Simulation summary

## ordered In0.5Ga0.5S [#187]
DFT-LDA results
electron effective mass m*: 0.14 mₑ

## NbSn2VSe8 [#10]
PBE+D3(BJ) results
electronic density of states near the Fermi level (within about 0.4 eV): 0.391 states/eV per atom
near-EF spin polarization: 40.27 %
maximum atom-resolved spin moment: 1.519 μ_B

## La2YLuO6 [P3m1]
B3LYP results
calculated E_gap: 5.45 eV

## Si2GeO6 [#21]
DFT-LDA results
maximum first-shell Si–neighbour separation r_max: 1.612 Å

## KInSe2 [I-42d], -1% biaxial strain in the (001) plane
PBEsol+D3(BJ) results
calculated E_gap: 1.43 eV
expt.: KInSe2 (C2/c): optical gap 2.71 eV (at an unstated temperature, from a Tauc plot of absorption, on a film)

## In3GaAs2Bi2 [#160]
DFT-LDA results
elastic constant C44: 19.90 GPa

## K2NiF4-type TiSr2O4, biaxially strained by +2% in the (110) plane, cell otherwise fixed
DFT (PBE) results
mean nearest-neighbour distance: 2.162 Å
smallest first-neighbour distance of titanium: 1.982 Å
maximum first-shell Ti–neighbour separation r_max: 2.021 Å

## SiO2 [P6222], +1.6% biaxial strain in the (11-20) plane
HSE06@PBE results
calculated E_gap: 7.25 eV
expt.: unstrained SiO2 (phase not stated): band gap 9.0 eV (300 K)

## InSc2YN4 [#139]
LAK results
remark: doubtful
hole effective mass mh* harmonically averaged over directions: 0.551 mₑ

## TiZrHfPb3O9 [#156]
r2SCAN meta-GGA results
remark: doubtful
maximum first-shell Ti–neighbour separation r_max: 2.075 Å

## AlFe2Mn [#139]
DFT-LDA results
remark: doubtful: it includes the strain energy of another functional's geometry
formation energy per atom: -0.23 eV per atom

## Li5AuCl6 [#146]
DFT (PBE) results
formation energy per atom: -1.53 eV per atom

## AgMgSrN [#216]
PET-OMat-S (machine-learned potential) results
wavenumber of the lowest-lying optical phonon at the Brillouin zone centre (negative if imaginary): -166.2 cm^-1

## Fe2SbBr [R-3m]
DFT (PBEsol) results
formation energy per atom: 0.45 eV per atom

## Ga2FeSe4 [#121]
PET-OMat-S (machine-learned potential) results
formation energy per atom: -0.44 eV per atom

## ZnHgCd2S4 [#156]
PBE0@PBE results
calculated minimum direct band gap: 2.308 eV